Computed values

| formula | space group | case | functional | cell volume per atom [Å³/atom] | experimental value |
|---|---|---|---|---|---|
| SnZrPb$_{2}$O$_{6}$ | P4/mmm | - | MACE-MPA-0 (machine-learned potential) | 14.4 | - |
| BiTiO$_{3}$ | Pm$\bar{3}$m | - | PET-OMat-S (machine-learned potential) | 12.5 | - |
| Hf$_{4}$S$_{5}$SeTe$_{2}$ | P3m1 | at 2 GPa | PBE+D3(BJ) | 22.4 | - |
| NiPtFe | P3m1 | -1% biaxial strain in the (0001) plane | EAM (force field) | 12.0 | - |
| PdNiSi2 | Pmc21 | - | PET-OMat-S (machine-learned potential) | 13.5 | - |
| Al$_{4}$P$_{3}$As | Amm2 | -1.2% biaxial strain in the (001) plane | GFN1-xTB (tight binding) | 21.2 | - |
| Ba2ScTaO6 | P4/mmm | +0.5% biaxial strain in the (110) plane | DFT (PBE) | 14.5 | - |
| K2PdF4 | I4/mmm | - | DFT (PBEsol) | 16.9 | - |
| Cd$_{2}$SeTe | P$\bar{4}$m2 | - | PBEsol+D3(BJ) | 29.7 | - |
| Ni$_{3}$Pt$_{2}$Co$_{3}$ | P$\bar{4}$m2 | -1% biaxial strain in the (001) plane | EAM (force field) | 11.6 | - |
| gallium-I | - | - | DFT (PBEsol) | 19.4 | volume = 19.47 Å³/atom (diffraction) |
| LaGe$_{3}$ | Pm$\bar{3}$m | - | MACE-MPA-0 (machine-learned potential) | 22.0 | - |